Crystal  Symmetry  Method  Volume [Å³ per atom]  experiment
ZrCuCsS₃  #63  vdW-DF3-opt2  23.4  -
Co₂Sc  #227  optB88-vdW  13.4  volume = 13.63 Å³/atom (diffraction)
LiClO₄ (lithium perchlorate)  #62  revPBE+D3  12.2  volume = 12.05 Å³/atom (diffraction)
C1b SnPtMn  -  optB86b-vdW  19.6  volume = 20.47 Å³/atom (diffraction)